MgSrF₂ (R3̄m) was studied in r2SCAN+rVV10, where its density of states within about 0.2 eV of the Fermi level equals 0.273 states/eV per atom and its mean Fermi velocity equals 5.516 10⁵ m/s. When unstrained MgGeO3 (R-3) is measured, the volume is 9.67 Å³/atom (diffraction). ilmenite-type magnesium metagermanate (R3̄) (-0.5% strain applied along the [0001] axis) was studied in r²SCAN, where its volume equals 9.7 Å³ per atom.